DFT results

We ran SevenNet-0 (machine-learned potential) on RuAgCu2 (P3m1, No. 156) (remark: without LO-TO splitting) and found that its top zone-centre optical mode is 239 cm-1.
We ran PET-OMat-S (machine-learned potential) on ScYAl2N4 (R3m, No. 160) (remark: without LO-TO splitting) and found that its top zone-centre optical mode is 685 cm-1.
We ran GGA-PBE on RhIrAl2 (P4/mmm, No. 123) (remark: without LO-TO splitting) and found that its top zone-centre optical mode is 409 cm-1.
We ran Stillinger-Weber (force field) on Hg2ZnTe3 (I-4m2, No. 119) (remark: without LO-TO splitting) and found that its top zone-centre optical mode is 258 cm-1.
When rock salt LiI (external pressure of 0.5 GPa) is calculated with GGA-PBEsol (remark: without LO-TO splitting), the top zone-centre optical mode is 174 cm-1. Experiment gives LiI (Fm-3m) a highest zone-centre phonon of 144 cm⁻¹ (film, far-infrared transmission).
When ZrWAlC (P-6m2, No. 187) is calculated with GGA-PBEsol (remark: without LO-TO splitting), the top zone-centre optical mode is 657 cm-1.
When γ-TiAl (P4/mmm, No. 123) (biaxially strained by -1.5% in the (001) plane) is calculated with GGA-PBEsol (remark: without LO-TO splitting), the top zone-centre optical mode is 310 cm-1.
When cubic KTaO3 (external pressure of 4 GPa) is calculated with PET-OMAD-S (machine-learned potential) (remark: without LO-TO splitting), the top zone-centre optical mode is 554 cm-1. In the lab, KTaO3 (Pm-3m) at ambient pressure shows a highest zone-centre phonon of 546 cm⁻¹ (single crystal, 300 K, hyper-Raman scattering).
We ran SevenNet-0 (machine-learned potential) on B2NP (I-42d) (remark: without LO-TO splitting) and found that its top zone-centre optical mode is 904 cm-1.
When Hf2TaNbC4 (P4/mmm) is calculated with MACE-MPA-0 (machine-learned potential) (remark: without LO-TO splitting), the top zone-centre optical mode is 661 cm-1.
We ran GFN1-xTB (tight binding) on rock salt TiC (Fm-3m, No. 225) (remark: without LO-TO splitting) and found that its top zone-centre optical mode is 381 cm-1.
When TiTaW2 (P4mm, No. 99) is calculated with r²SCAN (remark: without LO-TO splitting), the top zone-centre optical mode is 276 cm-1.
When HfNb2CN2 (P-3m1, No. 164) is calculated with r²SCAN (remark: without LO-TO splitting), the top zone-centre optical mode is 655 cm-1.
When PtAl4 (I4/mmm) is calculated with r²SCAN (remark: without LO-TO splitting), the top zone-centre optical mode is 340 cm-1.
We ran LDA on hcp Mg (P63/mmc) (at 2 GPa) (remark: without LO-TO splitting) and found that its top zone-centre optical mode is 283 cm-1. Experimentally, Mg (hcp, P63/mmc) at ambient pressure has a highest zone-centre phonon of 7.23 THz (290 K, Γ3+ mode, from force-constant fit to measured phonon data).
We ran PET-OMat-S (machine-learned potential) on YScIn2N4 (P4mm, No. 99) (remark: without LO-TO splitting) and found that its top zone-centre optical mode is 594 cm-1.